Formula  Space group  System  lab value  Functional  Remark  Result
TaRh2Al  I4/mmm  -  -  DFT (PBEsol)  -  second-order elastic constant C13 195.4 GPa; second-order elastic constant C33 353.2 GPa; second-order elastic constant C44 84.64 GPa; isotropic Poisson ratio (VRH) 0.346; longitudinal wave velocity of the polycrystalline aggregate 5.434 km/s; transverse wave speed cT in a polycrystalline solid 2.635 km/s
Sc3GaO(110) surface  Cmcm, No. 63  film thickness 9.5 Å  -  HISS  -  vacuum work function 2.98 eV
Zr5Sb3P  P63/mcm, No. 193  neutral N_i center, simulation box of 36 atoms  -  DFT (PBEsol)  -  electronic DOS in a window of about ±0.4 eV centered on the Fermi energy 0.536 states/eV per atom
KRbAsOF5  Imm2, No. 44  -  -  OFR2  -  E_mix (ref. Rb2AsOF5 and K2AsOF5, both I4mm) 3.853 meV atom⁻¹
La8P4S3  C2/m, No. 12  -  -  PET-OMat-S (machine-learned potential)  -  V/N 28.1 A^3/atom
CuNbO3  P21/c  -  CuNbO3 (C2/m): band gap 2.0 eV  HSE06 hybrid DFT  -  theoretical band gap 1.83 eV
rhombohedral barium bismuthate  -  Mo_Bi center (site 2 of 2), site fraction 1/6  -  HSE06 hybrid DFT  -  theoretical largest gap near EF 0.807 eV; theoretical E_gap (HOMO-LUMO) 0.000 eV
α-MoB2  P6/mmm  Na substituting for Mo, 1 in 18  -  PET-OMAD-S (machine-learned potential)  -  substitutional energy 0.64 eV
Fe2PtPd  P4/mmm, No. 123  -  -  PET-OMat-S (machine-learned potential)  -  frequency of the lowest Γ-point optical mode (negative values denote imaginary frequencies) 71.84 cm-1
NbS2H  -  Te_S center in a sheet, site fraction 1/18  -  DFT (PBEsol)  doubtful  EA 4.31 eV
MgBeSe2  Cm, No. 8  -  -  OFR2  doubtful  electron effective mass m* 0.44 m_e
Hf5MoFe4(110) surface  P4/mmm, No. 123  film thickness 4.4 Å  -  r2SCAN meta-GGA  -  mean nearest-neighbor separation 2.498 Å; slab thickness d between the centres of the outermost atoms 2.390 Å; shortest nearest-neighbor distance 2.483 Å
Bi2AlGaO6  Pcc2  -  -  HSE06 hybrid DFT  doubtful: it includes the strain energy of another functional's geometry  E_mix (ref. BiGaO3 and BiAlO3, both Pcca) 2.082 meV atom⁻¹
Mg4Au2Zn  R-3m, No. 166  neutral V_Au center, simulation box of 28 atoms  -  r2SCAN meta-GGA  -  mean outward relaxation of the nearest neighbours around the defect 0.017 Å; greatest distance moved by any host atom 0.125 Å
Ca3Pt7Cu2  C2/m  neutral Cu-on-Pt antisite (6-fold site), 36-atom cell, from the pure elements  -  optB88-vdW  doubtful: it includes the strain energy of another functional's geometry  ΔEf 0.53 eV
In2Al3P2As3(100) surface  C2, No. 5  film thickness 13.6 Å  -  HISS  doubtful: it includes the strain energy of another functional's geometry  surface energy γ 1.20 J/m^2